First-principles data

compound & symmetry & case & theory & remark & E_vac − E_CBM [eV] & observed \\
\hline
SiS2 & - & (110) film, about 14 Å thick & PBE & - & 4.29 & - \\
Si & Ia-3 & (110) surface, 4.7 Å film, hydrogen-capped & WC & - & 3.00 & - \\
WSeTe & P-3m1 & sheet, 2-layer-thick film & HSE06@PBE & - & 2.98 & - \\
orthorhombic strontium hydride & - & (001) surface plane, film 7.2 angstroms in thickness & optB88-vdW & - & 1.63 & - \\
alpha-mercury sulfide & - & (10-10) surface plane, film 11.9 angstroms in thickness & optB86b-vdW & - & 4.49 & - \\
Li4PCl & R-3m & (11-20) surface plane, film 8.4 angstroms in thickness & PBE0@PBE & - & 2.01 & - \\
GaInO3 & R3c & (11-20) surface plane, film 10.5 angstroms in thickness & HSE06@PBE & - & 5.30 & - \\
TiGeO4 & Cmmm & (100) surface plane, film 12.8 angstroms in thickness & B3LYP & - & 5.45 & - \\
HfTiO4 (hafnium titanate) & I4_1md & (110) surface plane, film 4.7 angstroms in thickness & PBEsol & - & 3.99 & - \\
CdO & P42/mnm & (001) surface, 7.2 Å film & HSEsol & - & 4.83 & - \\
2H-WSSe & - & sheet, 2-layer-thick film & PBE+D3(BJ) & doubtful & 3.29 & - \\
GaInAsSb & P3m1 & (11-20) surface plane, film 8.7 angstroms in thickness & revPBE & - & 3.82 & - \\
InGaN2 & R3m & (11-20) surface plane, film 8.5 angstroms in thickness & PW91 & - & 4.52 & - \\
Na2PdC2 & P-3m1 & (11-20) surface, 4.5 Å film & PBE & - & 1.95 & - \\
zinc-blende ZnS & F-43m & (110) surface, 5.8 Å film & revPBE+D3 & - & 3.45 & electron affinity 3.8 eV ((110) face, photoemission ionisation energy minus band gap) \\
4H-silicon carbide & P6_3mc & (10-10) surface plane, H-terminated 10.7 Å slab & PBE & - & 2.42 & - \\
WMoS4 & Cm & sheet, 2-layer-thick film & PBE & doubtful & 4.17 & - \\
GeSi3 & R3m & (11-20) surface plane, H-terminated 9.7 Å slab & LDA & - & 3.78 & - \\
Rb3Bi & P63/mmc & (0001) surface, 17.4 Å film & r2SCAN & - & 1.82 & - \\
HfSn2Se6 & C2/m & sheet, 1 layer & optB88-vdW & - & 5.95 & - \\
HfSSe & P3m1 & sheet, layer number N = 1 & r2SCAN & doubtful & 4.94 & - \\
BiSbSeTe2 & - & neutral tellurium-site vacancy (site 3 of 4) in a sheet, supercell size: 20 atoms & HSE06@PBE & doubtful & 4.30 & - \\
cubic CsO4Cl & F-43m & (001) surface plane, film 16.2 angstroms in thickness & r2SCAN & - & 1.16 & - \\
YNbO4 (yttrium niobate) & P2_1 & (100) surface plane, film 10.2 angstroms in thickness & vdW-DF-C09 & - & 4.05 & - \\